Computed values

Pt5Zn (P4/mmm); PBEsol; bulk modulus: 257 GPa
Ca2BaPSb (P4mm); HSE06; bulk modulus: 28 GPa
YSeF (P-6m2); WC; bulk modulus: 101 GPa
Al4NiCo3Mn8 (P-43m); PET-OMat-S (machine-learned potential); bulk modulus: 128 GPa
ordered Rb0.8K0.2F (I4/m); PBEsol; bulk modulus: 30 GPa
AuKTe2 (P4/mbm); PBEsol; bulk modulus: 20 GPa
Sc3Sb2Te (C2/m); PBEsol (remark: doubtful: it relaxed to a cell whose proportions differ from the given one's by over 8%); bulk modulus: 71 GPa
SnSr2SbP (Cm); PET-OMat-S (machine-learned potential); bulk modulus: 33 GPa
Sr2AgBi (Fm-3m); PBEsol; bulk modulus: 36 GPa
V3Ta4C7 (R-3m); PET-OMat-S (machine-learned potential); bulk modulus: 294 GPa
ZrGeO4 (I41/a); MACE-MPA-0 (machine-learned potential); bulk modulus: 206 GPa; vs experimental value: bulk modulus 238 GPa (high-pressure angle-dispersive powder X-ray diffraction)
OsSrO3 (C2/m); PBEsol; bulk modulus: 93 GPa
ZrTiCu (P4/nmm); HSE06; bulk modulus: 117 GPa
Mg6Te5Se (C2/m); PET-OMat-S (machine-learned potential); bulk modulus: 49 GPa
FeOsP2 (Pmc21); PBEsol; bulk modulus: 244 GPa
CdLiCsO2 (P-1); PBEsol (remark: doubtful: it relaxed to a cell whose proportions differ from the given one's by over 8%); bulk modulus: 48 GPa
ordered Sn0.5Ge0.5Si2N4 (Pm); MACE-MPA-0 (machine-learned potential); bulk modulus: 166 GPa
BeZnTe2 (Pmc21); PBEsol; bulk modulus: 55 GPa
Zr8Cr2FePt (C222); MACE-MPA-0 (machine-learned potential); bulk modulus: 104 GPa
AlMn2Mo (P4/mmm); PBEsol; bulk modulus: 224 GPa
Pt5FePd (Cm); SevenNet-0 (machine-learned potential); bulk modulus: 212 GPa
PtPd3P2Te6 (P-3m1); MACE-MPA-0 (machine-learned potential); bulk modulus: 42 GPa
SnSrK2Br6 (R3); PBEsol; bulk modulus: 19 GPa
Li2RaSiS4 (I-42m); PBEsol; bulk modulus: 44 GPa
CaScMg4Cu4 (P-1); r2SCAN; bulk modulus: 56 GPa
Sn4Pt3IrMn4 (P-43m); PBEsol; bulk modulus: 124 GPa
GaSr2SiN (P21/m); PET-OMat-S (machine-learned potential); bulk modulus: 50 GPa
ZrSc3O6 (P21/m); PBEsol; bulk modulus: 200 GPa
Zn2AgMg (I-4m2); PBEsol; bulk modulus: 79 GPa
Pb2SnNiSr (I4mm); PET-OMat-S (machine-learned potential); bulk modulus: 47 GPa
Rb2MgFeH6 (P-3m1); SG4; bulk modulus: 21 GPa
Pt8Co (I4/mmm); r2SCAN; bulk modulus: 259 GPa